First-principles data

Compound & Symmetry & Functional & Mean atomic volume [Å³/atom] & measured \\
\hline
Co1 F3 Na1 & #9 & GGA-PBE & 19.3 & Co1 F3 Na1 (Pnma): volume 11.83 Å³/atom (293 K, diffraction) \\
Co1 Ge1 Mn1 Si1 & #4 & r2SCAN meta-GGA & 12.1 & - \\
Ag1 Be3 Cu1 Mg1 & #160 & r2SCAN meta-GGA & 11.5 & - \\
chalcopyrite LiAlTe2 & - & r2SCANh & 30.0 & - \\
CrO & P42/mmc & r2SCAN+U & 11.8 & - \\
F1 O2 Rb1 Ti1 & #123 & r2SCAN+rVV10 & 12.7 & - \\
B4 Ir3 La2 Os2 & #69 & GGA-PBE & 14.7 & - \\
Bi1 Ca1 Cl1 S2 & #62 & r2SCAN+rVV10 & 25.6 & - \\
Al1 Li1 N4 Si2 & #31 & GGA-PBE & 9.9 & - \\
Cl7 H4 O3 P3 & #1 & r2SCAN+rVV10 & 19.9 & - \\
F7 Mn2 O1 Tl1 & #44 & r2SCAN+U & 13.4 & - \\
As4 Rb2 Rh3 V1 & #67 & r2SCAN+rVV10 & 22.6 & - \\